{"formula": "alpha-Hf", "xc": "GGA-PBEsol", "elastic constant C13 [GPa]": 78.60, "elastic constant C33 [GPa]": 214.1, "elastic constant C44 [GPa]": 51.66, "Poisson's ratio (Hill average)": 0.300, "longitudinal speed of sound in a polycrystal [km/s]": 3.795, "transverse speed of sound in a polycrystal [km/s]": 2.027, "expt.": "C13 66.1 GPa (single crystal, 300 K), C33 197 GPa (hexagonal, single crystal, 298 K), C44 55.7 GPa (hcp, 298 K), Poisson's ratio 0.28 (polycrystal average from elastic constants), longitudinal speed of sound 3840 m/s (polycrystal), transverse speed of sound 2000 m/s (hcp)"}
{"formula": "In2CN", "sg": "R-3m", "xc": "LDA", "elastic constant C13 [GPa]": 95.81, "elastic constant C33 [GPa]": 271.5, "elastic constant C44 [GPa]": 77.83, "Poisson's ratio (Hill average)": 0.280, "longitudinal speed of sound in a polycrystal [km/s]": 5.687, "transverse speed of sound in a polycrystal [km/s]": 3.146}
{"formula": "TiInN₂ (titanium indium nitride)", "sg": "#123", "xc": "RPBE", "elastic constant C13 [GPa]": 128.9, "elastic constant C33 [GPa]": 224.9, "elastic constant C44 [GPa]": 88.10, "Poisson's ratio (Hill average)": 0.283, "longitudinal speed of sound in a polycrystal [km/s]": 6.707, "transverse speed of sound in a polycrystal [km/s]": 3.689}
{"formula": "ZrAlC2", "sg": "P4/mmm", "xc": "GGA-PBEsol", "elastic constant C13 [GPa]": 115.2, "elastic constant C33 [GPa]": 331.4, "elastic constant C44 [GPa]": 87.55, "Poisson's ratio (Hill average)": 0.270, "longitudinal speed of sound in a polycrystal [km/s]": 8.160, "transverse speed of sound in a polycrystal [km/s]": 4.579}